Calculated properties

We ran GGA-PBEsol on Au2Ag2Ga (P4/mbm) (-3% uniaxial strain along [110]) and found that its refractive index at 589 nm is 1.020 and its extinction coefficient at 193 nm is 1.443. When scheelite-type PbWO4 (I41/a) is calculated with GGA-PBEsol, the bulk modulus is 75 GPa. Experimentally, it has a bulk modulus of 66 GPa (powder, equation of state fitted to measured pressure-volume data). When VRu3 (I4/mmm) is calculated with r²SCAN, the lattice constant a is 3.762 Å, the lattice constant c is 7.642 Å, the density is 10.87 g/cm³ and the mean distance to the nearest neighbour is 2.660 Å. We ran r²SCAN on Rb2Ag2ZrSe4 (C222) (at 1 GPa) and found that its volume is 29 Å³ per atom. We ran GAM on Hg2Zn2STe3 (Pmmm) and found that its formation energy is 0.2 eV per atom. When Sc2CoAs (Amm2) (-2.4% biaxial strain in the (010) plane) is calculated with PBEsol+DMFT, the largest lasting moment of a d shell in the paramagnet is 0.269 μB, the largest instantaneous moment of a d shell is 1.431 μB and the mass enhancement of the quasiparticles is 1.277. When C22H19NOSe (P1) (at 3 GPa) is calculated with rVV10, the volume is 9 Å³ per atom. Experimentally, C22H19NOSe (P1) at ambient pressure has a volume of 10.32 Å³/atom (100 K, diffraction). We ran r²SCAN on Ba3SrNb2O9 (P-3m1) (+2.4% uniaxial strain along [11-20]) and found that its hole mass (harmonic mean over directions) is 1.846 m_e, its energy relative to the unstrained cell is 3.959 meV/atom and its uniaxial stress, positive in tension is 3.513 GPa. We ran HSE on chalcopyrite CdGeAs2 (remark: doubtful: it includes the strain energy of another functional's geometry) and found that its formation energy is -0.2 eV per atom. In experiments on it, the formation enthalpy is -64.8 kJ/mol. When MoPb2S4Se2 (P-3m1) is calculated with vdW-DF-cx (remark: doubtful), the density of states within about 0.2 eV of the Fermi level is 0.534 states/eV per atom. We ran r²SCAN on HfSi6C7 (Imm2) and found that its volume is 11 Å³ per atom. When MAX-phase Mo2GaC is calculated with r²SCAN, the formation energy is -0.2 eV per atom. When Ta3Sb4 (I4/mmm) is calculated with HSE, the density of states within about 0.2 eV of the Fermi level is 0.347 states/eV per atom. When NiCu3InBi (P3m1) is calculated with GGA-PBEsol, the volume is 16 Å³ per atom. We ran GGA-PBEsol on Cu2InGaS4 (I-42m) (at 4.5 GPa) and found that its hole mass (harmonic mean over directions) is 0.258 m_e. When Li2PbSnS2Se2 (P2) is calculated with HSE, the volume is 24 Å³ per atom. When Ca2PdAu3In2 (P3m1) (-1% biaxial strain in the (0001) plane) is calculated with GGA-PBEsol, the density of states within about 0.2 eV of the Fermi level is 0.475 states/eV per atom, the energy relative to the unstrained cell is 2.101 meV/atom and the mean in-plane stress, positive in tension is -1.731 GPa. We ran rSCAN on MnFe (P6mm) and found that its density of states within about 0.2 eV of the Fermi level is 0.612 states/eV per atom, its spin polarisation near the Fermi level is -46.77 % and its largest spin moment on one atom is 3.712 μB. When Mg6MnAs2 (P-62m) (-1.5% uniaxial strain along [0001]) is calculated with TM, the net magnetic moment is 0.4 μB per atom. When CdS (P3m1) is calculated with r²SCAN, the volume is 25 Å³ per atom. In the lab, CdS (F-43m) shows a volume of 24.81 Å³/atom (diffraction). When Pd4AsN7 (R3) is calculated with r²SCAN, the calculated band gap is 0.0 eV. When WReS4 (P-3m1) is calculated with rev-vdW-DF2, the volume is 18 Å³ per atom. We ran LAK on SnGe4Se3Te2 (I4mm) and found that its calculated smallest direct gap is 0.436 eV. When CsCl-type CoSi (Pm-3m) (-1.5% biaxial strain in the (001) plane) is calculated with r2SCAN+rVV10, the density of states within about 0.2 eV of the Fermi level is 0.469 states/eV per atom, the mean Fermi velocity is 2.812 10⁵ m/s, the spin polarisation near the Fermi level is -59.18 %, the largest spin moment on one atom is 0.885 μB and the mean in-plane stress, positive in tension is -3.628 GPa.